Crystal; Space group; System; Method; Remark; Atomic volume [Å³/atom]; experiment
zirconium scandium arsenide ZrSc7As4; #121; -; PBEsol; -; 19; -
lanthanum oxide La4O; #221; -0.8% biaxial strain in the (110) plane; PET-OMat-S (machine-learned potential); -; 28; -
TeO2; #19; -; PBEsol; -; 15; volume = 15.23 Å³/atom (diffraction)
monoclinic CaC2-III; -; -; r2SCAN-L; -; 16; CaC2 (P-1): volume = 16.32 Å³/atom (diffraction)
molybdenum zinc aluminum carbide Mo4ZnAlC2; #187; -; PET-MAD-S 1.6 (machine-learned potential); -; 13; -
NbVMn2; Fm-3m; -; r2SCAN+rVV10; -; 13; -
BiTeS; #12; -; PET-OMAD-S (machine-learned potential); -; 30; -
magnesium mercury zinc telluride MgHgZn2Te4; #115; -; r2SCAN; -; 32; -
hafnium niobium fluoride HfNbF6; #225; -; LDA; doubtful: a missing or small moment may come from starting with too little spin, or none; 17; -
ScSe; P63/mmc; -; SevenNet-l3i5 (machine-learned potential); -; 21; ScSe (Fm-3m): volume = 20.09 Å³/atom (diffraction)
In2B4N3P3; C222; -; LDA; -; 11; -
barium zirconium tin oxide Ba2ZrSnO6; #148; -; r2SCAN; -; 14; -
intermetallic PtRh2Al4; #65; -; r2SCAN; -; 15; -
tin silicide SnSi2; #141; -; GFN1-xTB (tight binding); -; 25; -
gallium oxide Ga2O3; #148; -; r2SCAN; -; 10; Ga2O3 (C2/m): volume = 10.44 Å³/atom (273 K, diffraction)
SnGeN2; P63/mmc; -; r2SCAN; -; 14; -
HfAgInSn; Pmmm; -; PBEsol; -; 20; -
Ga2AlAs2P; #8; -; GFN1-xTB (tight binding); -; 23; -
Na2Zn2GeSn; P-6m2; -; PBEsol; -; 21; -
Hf2Ti4C3N; #5; -; PET-OMat-S (machine-learned potential); -; 13; -
intermetallic MoRu; #129; -; LDA; -; 15; -
In3Al2P3As2; Imm2; +2% biaxial strain in the (001) plane; r2SCAN; -; 25; -
lead silicide Pb7Si; #160; -; LDA; -; 35; -
β-TiCu3; -; -0.5% uniaxial strain along [100]; PBEsol; -; 12; -